DFT results

When Ti4Ni4Si3Ge in P-43m is calculated with PBE0, the calculated band-gap energy is 1.68 eV.

When the PbSiO4 (100) surface in Pmn2_1 (9.0 Å film) is calculated with LDA, the calculated band-gap energy is 0.00 eV.

When InAl2GaO6 in R3 is calculated with HSE06, the calculated band-gap energy is 4.69 eV.

When Ag2AlInW4O16 in P2 is calculated with PBEsol, the calculated band-gap energy is 1.87 eV.

When 4H-silicon carbide in P6_3mc is calculated with HSE06, the calculated band-gap energy is 3.18 eV. As measured, it has a band gap of 3.2 eV (4H, scanning tunnelling spectroscopy).

When the TaMoCN (11-20) surface in P3m1 (8.8 Å film) is calculated with revPBE, the calculated band-gap energy is 0.00 eV.

When the (100) surface of rutile TiO2 in P42/mnm (9.2 Å film) is calculated with PBEsol, the calculated band-gap energy is 2.45 eV. When bulk TiO2 (rutile, P42/mnm) is measured, the band gap is 3.0 eV (direct).

We ran HSE06@PBE on a nanosheet of WSeTe in P-3m1 (3 layers) and found that its calculated band-gap energy is 1.17 eV.

When HgCdSTe in R3m is calculated with PBE+D4, the calculated band-gap energy is 0.00 eV.

When the (11-20) surface of SiGe in R-3m (3.9 Å film, hydrogen-capped) is calculated with HSE06@PBE, the calculated band-gap energy is 2.82 eV. In the lab, Si0.5Ge0.5 (alloy, amorphous) shows an optical gap of 1.43 eV (film, hydrogenated a-Si,Ge:H, about 50 at.% Ge, magnetron sputtered, Tauc plot).

We ran PBE on the (110) surface of W2GeSi3 in P4mm (4.6 Å film) and found that its calculated band-gap energy is 0.00 eV.

We ran LDA on the NaLiSiH6 (110) surface in F-43m (10.0 Å film) and found that its calculated band-gap energy is 1.53 eV.

When the KO3Br (11-20) surface in R3m (15.1 Å film) is calculated with r2SCAN, the calculated band-gap energy is 4.56 eV.

We ran PBE+D3 on a sheet of Bi3SbTe6 in Cm (1 layer) and found that its calculated band-gap energy is 0.94 eV.

When Ga2TeSe in R3m is calculated with vdW-DF2, the calculated band-gap energy is 0.33 eV. As measured, GaTe0.5Se0.5 (alloy, monoclinic, C2/m) has a band gap of 1.8 eV (nanostructure, photoluminescence).

When the BeTa2 (101) surface in I4/mcm (9.4 Å film) is calculated with PBEsol, the calculated band-gap energy is 0.00 eV.